First-principles data

| Compound | Symmetry | Case | Method | Remark | Calculated band gap [eV] | experiment |
|---|---|---|---|---|---|---|
| CSe$_{2}$ | Pnma | - | DD-r2SCANH | - | 4.4 | - |
| spinel ZnGa$_{2}$O$_{4}$ | Fd$\bar{3}$m | +1.5% biaxial strain in the (001) plane | optB88-vdW | - | 2.5 | - |
| Sc3Ti3P2As3Sb | Cm | - | GGA-PBEsol | - | 0.0 | - |
| Sr3GeO | Pnma | -2.4% uniaxial strain along [010] | evGW0@r2SCAN | doubtful: the k-mesh, or the interpolation on it, may be too coarse | 0.7 | - |
| C$_{8}$H$_{8}$Br$_{4}$ | P2$_{1}$/c | at 1 GPa | LDA | - | 3.2 | - |
| YNiIn | P$\bar{6}$2m | +2% biaxial strain in the (10-10) plane | WC | - | 0.0 | - |
| HfPt2P2 | P-3m1 | - | r²SCAN | - | 0.0 | - |
| Sc$_{4}$Ag$_{4}$Te$_{7}$Se | R3m | - | HSE | - | 1.1 | - |
| Ba$_{3}$Sc$_{2}$Cu$_{2}$O$_{5}$S$_{2}$ | I4/mmm | +1% biaxial strain in the (110) plane, other dimensions held | GGA-PBEsol | - | 1.6 | unstrained Ba3Sc2Cu2O5S2 (I4/mmm): band gap 3.24 eV (powder, diffuse reflectance) |
| K$_{2}$UO$_{4}$ | I4/mmm | +1% biaxial strain in the (100) plane | DSH | - | 6.2 | - |
| CdCoF$_{5}$ | Immm | spins alternating (001) planes | HSE | - | 3.4 | - |
| Zr$_{8}$Ir$_{5}$RhFe$_{2}$ | Cm | - | HSE | - | 0.0 | - |
| SnGe$_{12}$Si | R3m | - | HSE | - | 0.2 | - |
| Cs$_{2}$AgAuSe$_{2}$ | P$\bar{6}$m2 | - | HSE | - | 0.0 | - |
| Al2Si2TeSe | P2/m | - | SG4 | - | 0.9 | - |
| YFeIn | C2/m | at 8 GPa | PBEsol+DMFT | - | 0.0 | - |